Simulation summary

Compound	Space group	Case	Theory	Remark	Calculated bandgap [eV]	measured
ScTaO4	Pc	-	GGA-PBE	-	2.95	-
Al2SeS	P63mc	sheet, 2 layers	HSE06@PBE	-	2.41	-
ordered W0.5Mo0.5Te2	Pm	nanosheet, 2L	GGA-PBEsol	-	0.00	-
Sc2MnS3	Immm	-	revPBE	not the ground state	0.00	-
fluorite-type SrCl2	Fm-3m	-	PW91	-	5.48	band gap 7.5 eV (Cl K and L2)
zincblende CdTe	F-43m	-	RPBE+D3	-	0.78	band gap 1.47 eV (zinc blende, 298 K)
ordered Mg0.5Cd0.5O	P4/mmm	-	PBE+D3(BJ)	-	0.41	-
W3S4Se2	Cm	nanosheet, 2L	DFT-LDA	-	1.19	-
Cd3SSeTe	Imm2	(100) surface, 8.9 Å film	HSE	-	1.97	-
MgZn2S3	P3m1	-	GGA-PBEsol	-	2.25	-
TiAs2(010) slab	Pnnm	16.4 Å thick	DFT-LDA	-	0.00	-
TaTe4	-	(110) thin film, film thickness ~9 Å	HSE	-	0.00	-
Re3S4Cl	P-1	sheet, 1 layer	DFT-LDA	-	1.45	-
GaNbO4	Cmmm	(010) surface, 6.7 Å film	HSE06@PBE	-	4.84	-
PbSn(001) slab	Pmma	13.4 Å thick	WC	-	0.00	-
BN(110) slab	F-43m	3.8 Å thick	HSE06@PBE	-	1.93	bulk BN (zinc blende, F-43m): band gap 6.2 eV (soft x-ray emission spectroscopy)
face-centered cubic Ru(311) slab	-	6.9 Å thick	GGA-PBE	-	0.00	bulk Ru (P63/mmc): band gap 0 eV (a metal, no gap)
SnSb2Te4	R-3m	-	LAK	-	0.15	-
alpha-quartz GeO2	P3221	(0001) surface, 15.2 Å film	HSE06@PBE	-	5.37	bulk GeO2 (hexagonal, quartz type, P3121): band gap 6.6 eV
InAgTe2	P-421m	-	r2SCAN+D3(BJ)	-	0.00	InAgTe2 (chalcopyrite, I-42d): band gap 0.96 eV
NaSr2LaTi4O12	P-42m	-	HSE	-	3.29	-
baddeleyite-type HfO2(001) slab	-	10.6 Å thick	HSE06@PBE	-	6.08	bulk HfO2 (monoclinic, P21/c): band gap 6.0 eV (approximate)
PbSnSTe(11-20) slab	R3m	4.4 Å thick	HSE06@PBE	-	1.76	-
ordered Sn0.5Ge0.25Si0.25(11-20) slab	R3m	d_slab = 4.2 Å, hydrogen termination	GGA-PBEsol	-	1.65	-
Pt3Au2Cu(100) slab	C2/m	4.3 Å thick	GGA-PBE	-	0.00	-
RbC8(10-10) slab	P6/mmm	17.1 Å thick	GGA-PBE	-	0.00	bulk RbC8 (Fddd): band gap 0 eV (a metal, no gap)
Hf4AuZn	C2/m	-	r²SCAN	-	0.00	-
RbLuSe2(11-20) slab	R-3m	4.2 Å thick	GGA-PBE	-	2.51	-
CoAgAs4(11-20) slab	R-3m	8.4 Å thick	GGA-PBE	-	0.00	-
GeSiO4	P21	(001) surface, 7.0 Å film	PBE0@PBE	-	5.67	-
ordered Ge0.25Sn0.5Si0.25O2	Pmmm	-	HSE06@PBE	-	2.90	-
ordered Al0.5Ga0.5As(100) slab	P-4m2	6.1 Å thick	HSE06@PBE	-	0.92	-